How well do first-principles methods describe Gd2O2Se (P-3m1)?

Band gap
- calculated, PBE+U: 1.96 eV
- calculated, SCAN: 2.12 eV
- calculated, RS-DDH: 3.22 eV
- calculated, WC: 1.19 eV
- calculated, DFT (PBEsol): 1.28 eV
- calculated, r2SCAN meta-GGA: 2.46 eV
- calculated, HSE06 hybrid DFT: 3.20 eV
- calculated, DFT (PBE): 1.34 eV
- expt.: 3.6 eV (powder)

Lattice constant c
- calculated, DFT (PBE): 6.913 Å
- calculated, DFT (PBEsol): 6.814 Å
- expt.: 6.883 Å (single crystal, single-crystal diffraction)
- expt.: 6.854 Å (diffraction)
- expt.: 6.92 Å (single crystal, 300 K, single-crystal X-ray diffraction)

Lattice constant a
- calculated, DFT (PBEsol): 3.852 Å
- calculated, DFT (PBE): 3.906 Å
- expt.: 3.891 Å (single crystal, single-crystal diffraction)
- expt.: 3.873 Å (diffraction)

Volume
- calculated, DFT (PBEsol): 17.51 Å³/atom
- calculated, SevenNet-0 (machine-learned potential): 18.31 Å³/atom
- calculated, CHGNet 0.3.0 (machine-learned potential): 18.48 Å³/atom
- calculated, MACE-MPA-0+D3(BJ) (machine-learned potential): 17.73 Å³/atom
- calculated, HSE06 hybrid DFT: 18.04 Å³/atom
- calculated, SevenNet-l3i5+D3(BJ) (machine-learned potential): 17.78 Å³/atom
- calculated, r2SCAN meta-GGA: 18.04 Å³/atom
- calculated, DFT (PBE): 18.27 Å³/atom
- calculated, SevenNet-l3i5 (machine-learned potential): 18.3 Å³/atom
- calculated, MACE-MPA-0 (machine-learned potential): 18.22 Å³/atom
- expt.: 17.81 Å³/atom (diffraction)